Simulation summary

| compound | symmetry | system | experimental value | theory | remark | ionization potential [eV] |
|---|---|---|---|---|---|---|
| monoclinic MoWSTe3 | C2/m, monoclinic | isolated sheet, 2 layers thick | - | PBE | - | 5.05 |
| rhombohedral Li2ClI | R-3m, rhombohedral | (11-20) surface, 6.0 Å thick film | - | RPBE | - | 5.42 |
| rhombohedral Zn2SSe | R3m, rhombohedral | (11-20) surface, 3.9 Å thick film | - | PBEsol | - | 5.93 |
| Mo3S4Se2 | - | neutral Mo vacancy (V_{Mo}) (next to 3 S and 3 Se) in a sheet, supercell size: 27 atoms | - | PBEsol | - | 5.31 |
| zinc-blende AlAs | - | (110) surface, 12.2 Å thick film | AlAs (F-43m): ionisation energy = 6 eV | PW91 | - | 5.37 |
| trigonal AlGaSc2N4 | P3m1, trigonal | (11-20) surface, 6.6 Å thick film | - | PBEsol | - | 4.56 |
| Sn2S3Se | C2/m | sheet, 1 layer | - | HSE06@PBE | doubtful | 6.96 |
| monoclinic GaAlIn2P4 | Cm, monoclinic | (010) surface, 8.1 Å thick film | - | PBE | - | 5.42 |
| trigonal Zn2SrN2 | P-3m1, trigonal | (11-20) surface, 5.4 Å thick film | - | LDA | - | 3.69 |
| rhombohedral Sn2CGe | R3m, rhombohedral | (11-20) surface, 3.9 Å thick film | - | PBE | - | 4.54 |
| orthorhombic Sb2Se3 | Pnma | sheet, 1 layer | Sb2Se3 (orthorhombic, Pbnm setting, Pnma): ionisation energy = 5.13 eV ((100) face, XPS valence band edge and secondary electron cut-off) | rVV10 | - | 5.41 |
| rhombohedral CdCl2 | R-3m, rhombohedral | isolated sheet, 2 layers thick | - | PBE | - | 7.98 |
| LiAsSe2 | C2/m | (110) surface, 21.6 Å film | - | HSE06@PBE | doubtful: the cells may differ in a second way, such as a distortion that only some of them made, so their differences needn't come from the stated change | 5.25 |
| rhombohedral Ga2SeS | R3m, rhombohedral | isolated sheet, 2 layers thick | - | revPBE+D3(BJ)+SOC | doubtful | 5.33 |
| monoclinic AlGa4As4Sb | Cm, monoclinic | (010) surface, 8.1 Å thick film | - | r2SCAN+rVV10 | - | 5.20 |
| orthorhombic MoWSSe3 | Pmn21, orthorhombic | isolated sheet, 2 layers thick | - | r2SCAN+D3(BJ) | doubtful | 4.97 |
| rhombohedral ZnGaInO4 | R3m, rhombohedral | (11-20) surface, 8.2 Å thick film | - | PBEsol | - | 6.03 |
| α-quartz SiO2 | - | (0001) surface, 9.1 Å thick film | SiO2 (amorphous): ionisation energy = 9.4 eV | r2SCAN | - | 8.70 |
| BiTeI | P3m1 | sheet, 1 layer | - | r2SCAN+D3(BJ) | doubtful | 6.20 |
| 3R-MoS2 | R3m, rhombohedral | isolated sheet, 4 layers thick | MoS2 (2H monolayer, P63/mmc): ionisation energy = 6.02 eV (monolayer, UPS) | PBE+D3(BJ) | doubtful | 5.30 |
| CsCdBr3 | P63/mmc | (10-10) surface, 13.7 Å film | - | revPBE | - | 5.66 |
| monoclinic ZrSSe | C2/m, monoclinic | isolated sheet, 2 layers thick | - | HSE06@PBE | - | 6.31 |
| orthorhombic CdSb | Pbca, orthorhombic | (001) surface, 17.1 Å thick film | - | revPBE | - | 4.29 |
| trigonal Zn3CdO4 | P3m1, trigonal | (11-20) surface, 6.6 Å thick film | - | PBEsol | - | 6.00 |
| orthorhombic SnBa2 | Pnma, orthorhombic | (010) surface, 5.5 Å thick film | - | WC | - | 1.82 |
| HfLa2BaO6 | - | (001)-oriented film, ~9 Å thick, indexed on the ordered crystal's axes, outermost La replaced by Y | - | PBEsol | - | 4.84 |
| zinc-blende GaN | F-43m | (110) surface, 9.7 Å film | GaN (P63mc): ionisation energy = 7.5 eV (p-type; sum of electron affinity and band gap) | LDA | - | 6.01 |
| GaInN2 | - | (11-20)-oriented film, ~8 Å thick, indexed on the ordered crystal's axes, outermost In replaced by Bi | - | rSCAN | - | 4.91 |
| PtSnSe2S2 | - | isolated sheet | - | r2SCAN | - | 5.72 |
| InGa2As3 | Imm2 | (100) surface, 4.1 Å film | - | HSEsol | - | 5.62 |
| monoclinic ZrHfS4 | C2/m, monoclinic | isolated sheet, 2 layers thick | - | vdW-DF-cx | - | 6.47 |
| rock-salt PbSe | Fm-3m, cubic | (110) surface, 13.2 Å thick film | - | HSE06 | - | 5.02 |